## Li<sub>2</sub>KICl<sub>2</sub> [I-42m, tetragonal]
HSE results
electron effective mass: 0.41 m_e

## CoPt<sub>6</sub>Sn [P4/mmm, tetragonal], +2% (001) biaxial strain
GGA-PBEsol results
volume: 15.3 Å³/atom

## Ni<sub>6</sub>AgCu [C2/m, monoclinic]
GGA-PBEsol results
magnetic moment: 0.38 μB/atom

## diindium tritelluride [I4<sub>1</sub>md, tetragonal]
GGA-PBEsol results
formation energy: -0.23 eV/atom
measured: In2Te3 (F-43m): formation enthalpy -47.4 kcal/mol (298 K, combustion calorimetry)

## wurtzite indium(III) nitride [P6<sub>3</sub>mc, hexagonal]
PET-OMat-S (machine-learned potential) results
remark: without LO-TO splitting
highest zone-center phonon: 536 cm-1
measured: InN (F-43m): highest zone-centre phonon 457 cm⁻¹ (film, Raman scattering)

## BaNi<sub>2</sub>Ga [P6<sub>3</sub>/mmc, hexagonal]
TM results
remark: doubtful: it includes the strain energy of another functional's geometry
formation energy: -0.26 eV/atom

## calcium acetylide-II [C2/c, monoclinic], with the lattice vectors of EuC<sub>2</sub>
r²SCAN results
shear modulus (Hill average): 11.43 GPa
Young's modulus (Hill average): 31.50 GPa
Poisson's ratio (Hill average): 0.378
longitudinal speed of sound in a polycrystal: 5.276 km/s
transverse speed of sound in a polycrystal: 2.337 km/s

## MgMn<sub>2</sub>Cl<sub>6</sub> [C2/m, monoclinic]
rVV10 results
remark: not the ground state
formation energy: -1.52 eV/atom

## Ti<sub>4</sub>CoNi<sub>3</sub> [P-1, triclinic], P-1-type order, 50% pairs of dissimilar atoms
PET-OMat-S (machine-learned potential) results
shear modulus (Hill average): 37.27 GPa
Young's modulus (Hill average): 103.2 GPa
highest zone-centre vibration of the computed cell: 302.8 cm⁻¹
energy relative to the Cm order with 50% unlike pairs: -3.026 meV/atom
Poisson's ratio (Hill average): 0.385
longitudinal speed of sound in a polycrystal: 5.543 km/s

## AgCu<sub>5</sub>P [P4/mmm, tetragonal]
LDA results
volume: 12.5 Å³/atom

## Mo<sub>3</sub>Ni<sub>5</sub> [Pmm2, orthorhombic]
r²SCAN results
formation energy: 0.10 eV/atom

## In<sub>2</sub>Al<sub>4</sub>As<sub>5</sub>Sb [P3m1, trigonal]
SOGGA results
formation energy: -0.19 eV/atom

## cubic mercuric telluride [F-43m, cubic]
r2SCAN-L results
volume: 36.4 Å³/atom
measured: volume 33.85 Å³/atom (diffraction)

## HfPd [P4/nmm, tetragonal], +1.5% (110) biaxial strain
HSE results
calculated band gap: 0.00 eV

## KNa<sub>2</sub>VSe<sub>4</sub> [I-42m, tetragonal]
GGA-PBEsol results
volume: 28.7 Å³/atom

## cobalt sesquiselenide [P2<sub>1</sub>/m, monoclinic]
r²SCAN results
volume: 17.3 Å³/atom